LiOH (P4/nmm), +1.5% uniaxial strain along [100], other dimensions held; HSE06@PBE; computed minimum direct band gap 6.081 eV
TaPt3S6Se2 (P2/m), +1% biaxial strain in the (100) plane; PBE+D3(BJ); computed Eg 0.00 eV
Co6OF11 (Amm2, #38); PBE+U; net spin moment 0.06 Bohr magnetons per atom
NaInF4 (R-3m, #166); PET-MAD-S 1.6 (machine-learned potential); lowest optical phonon frequency at Γ (imaginary shown as negative) 117.1 cm⁻¹
BiBr3 (bismuth(III) bromide), nanosheet; PBE (remark: without LO-TO splitting); ω_max(Γ) 175 cm⁻¹
kesterite copper zinc tin selenide (I-4, #82); PBE+D3(BJ); V/N 23.7 Å^3/atom; vs measured: Cu2ZnSnSe4 (I-42m): volume = 22.93 Å³/atom (diffraction)
Mg2TiCrO6 (P4/mmm, #123); PBE; density 3.756 g/cm3; mean nearest-neighbor separation 2.032 Å; lattice parameter a 3.774 Å; unit cell dimension c 7.587 Å; average Mg-site bond length (12 nearest neighbors) 2.674 Å
Ti3TaSi8 (C222, #21); PET-OMat-S (machine-learned potential); enthalpy of formation -0.54 eV atom⁻¹
ZnTiCTe (R3m); SevenNet-l3i5 (machine-learned potential) (remark: without LO-TO splitting); ω_max(Γ) 803 cm⁻¹
L12 TaCo3 (Pm-3m, #221), ε_biax = -0.75% in the (110) plane; PBEsol; DOS within ~0.2 eV of EF 0.951 states/eV per atom; Fermi-surface average of vF 2.614 10⁵ m/s; E(ε) − E(0) 2.454 meV per atom; mean biaxial stress (tension positive) -4.312 GPa
YScTi2O6 (P2_1/c, #14); MACE-MPA-0 (machine-learned potential); enthalpy of formation -3.18 eV atom⁻¹
SrTi2HfO6 (R32, #155); BLYP; DOS within ~0.2 eV of EF 0.403 states/eV per atom; spin polarization near EF 51.01 %; max. atomic spin moment ms 0.649 μ_B
FePtPdNi (Pmmm, #47); PET-OMat-S (machine-learned potential); V/N 13.6 Å^3/atom
Al2NP (P3m1, #156), ε_biax = +1% in the (0001) plane; PBEsol; E(ε) − E(0) 2.070 meV per atom; mean biaxial stress (tension positive) 2.221 GPa
PbBi2Te4, nanosheet; PW91; computed Eg 1.00 eV
Sc2PbSnO6 (R-3); PBEsol; density 6.032 g/cm3; mean nearest-neighbor separation 2.091 Å; lattice parameter a 5.675 Å; unit cell dimension c 15.16 Å; average Sc-site bond length (6 nearest neighbors) 2.151 Å